Simulation summary

crystal, symmetry, case, functional, atomic volume [Å^3/atom], lab value
MAX-phase niobium gallium carbide, -, uniaxial strain ε = -1% along [0001], r²SCAN, 14, -
alpha-tungsten monoboride, I41/amd, uniaxial strain ε = +4.5% along [100], TM, 11, unstrained WB (I41/amd): volume = 10.27 Å³/atom (diffraction)
Ag3In2Sn2, I4mm, +1% biaxial strain in the (001) plane, GGA-PBEsol, 22, -
CuMnO2, P-1, -, r²SCAN, 11, CuMnO2 (C2/m): volume = 11.38 Å³/atom (diffraction)
Ge3Sn3Si2, Cm, biaxially strained by +1% in the (001) plane, HSE, 26, -
Mo3Ru4Ti, I4/mmm, -, HSE, 15, -
Mg2CuHg3O6, C2/m, -, MACE-MPA-0 (machine-learned potential), 14, -
Ag3AuSe2, R32, -, GGA-PBEsol, 21, Ag3AuSe2 (I4132): volume = 20.52 Å³/atom (diffraction)